DFT (r2SCAN) run on Fe₄Ho₃Ge₄ (space group Immm, #71) finished: energy of formation = -0.53 eV per atom
the Boltzmann equation for a metal (r2SCAN, scaled by Ziman's formula, with PBEsol's spin-orbit correction) run on WNbB₃ (space group Cmcm, #63) finished: phonon-limited resistivity at 77 K by Ziman's formula in r2SCAN, with any correction for spin-orbit coupling = 2.62 μΩ cm
DFT (r2SCAN) run on (10-12)-oriented LaSrNaF₆ surface (space group P3, #143) finished: surface energy = 0.73 J/m²
DFT (r2SCAN) run on Al₆Fe₆Hf (space group Immm, #71) finished: net moment = 0.91 μB per atom
r2SCAN+rVV10 run on PdNbTi₂ (space group P4/mmm, #123) finished: volume = 16.2 Å³ per atom
DFT (r2SCAN) run on NbAgCs₂Se₄ (space group Fddd, #70) finished: energy of formation = -1.15 eV per atom
DFT (r2SCAN) run on Fe4Zn9 (space group I-43m) finished: shear modulus = 52 GPa, Young's modulus = 135 GPa
r2SCAN0 run on GaSiO3 (space group P-31m) finished: electronic permittivity = 3.09, lowest optical vibration at Γ = 198 cm⁻¹, highest vibration at Γ, with the longitudinal shift = 983 cm⁻¹
Boltzmann equation in r2SCAN+U run on MnO2 (space group I4/m) (remark: without scattering by spins) finished: ratio of the best direction's lattice thermal conductivity to the worst's at 300 K by the Boltzmann equation in r2SCAN+U = 3.09, lattice thermal conductivity in its worst direction at 300 K by the Boltzmann equation in r2SCAN+U = 35.97 W/(m K), mean lattice thermal conductivity in r2SCAN+U at 300 K = 61.0 W/(m K) [experiment: thermal conductivity 0.65 W/(m K) (α, 300 K, n-type, hydrothermally synthesized sample)]
Boltzmann equation in r2SCAN run on MnCs₃Br₅ (space group I4/mcm, #140) finished: mean width of the phonons, as a share of their frequency, at 300 K by the Boltzmann equation in r2SCAN = 14.62 %
DFT (r2SCAN) run on (132)-oriented AlCo₆Mn₅ surface (space group Cmmm, #65) finished: work function = 4.45 eV
DFT (r2SCAN) run on (110)-oriented SnGa₂Te surface (space group I-42d, #122) finished: surface energy = 0.49 J/m²
r2SCAN+rVV10 run on AlZn₂CuTe₄ (space group I-42m, #121) finished: lattice thermal conductivity in its best direction at 300 K by the Boltzmann equation in r2SCAN = 12.64 W/(m K)
hybrid DFT (HSE06) run on Zn₂Ge₃O₈ (space group P4₃32, #212) finished: calculated band gap = 4.60 eV
DFT (r2SCAN) run on (0001)-oriented Pd₃NiCaO₈ surface (space group R-3m, #166) finished: surface energy = 0.76 J/m²
r2SCAN with the gap of HSE06, with independent particles run on orthorhombic gadolinium orthochromite finished: film's extinction coefficient k at 193 nm = 0.42, film's refractive index n at 193 nm = 2.63
hybrid DFT (HSE06) run on calcium pyrovanadate (Ca₂V₂O₇) (space group P-1, #2) finished: calculated band gap = 4.67 eV [experiment: band gap 2.67 eV (powder, UV-visible absorption edge)]
DFT (r2SCAN) run on Al₂TiSi (space group I4/mmm, #139) finished: volume = 14.9 Å³ per atom
DFT (r2SCAN) run on Cd2SeS (space group Pna21), temperature: 300 finished: lattice thermal conductivity along c at 300 K by the Boltzmann equation in r2SCAN = 7.34 W/(m K)
DFT (r2SCAN) run on strontium digallide (SrGa₂) (space group P6/mmm, #191) finished: volume = 25.7 Å³ per atom
r2SCAN+rVV10 run on Ga₂RhLa₅ (space group Pbam, #55) finished: energy of formation = -0.58 eV per atom
DFT (r2SCAN) run on Zr₃GaN₂ (space group P6₃/mmc, #194) finished: volume = 14.7 Å³ per atom
HSE06+D3 run on ordered Sb₂Te₁.₅Se₁.₅ (space group Cm, #8) finished: net moment = 0.00 μB per atom
DFT (r2SCAN) run on (102)-oriented Al₂La₃O₇ surface (space group I4/mmm, #139) finished: work function = 2.49 eV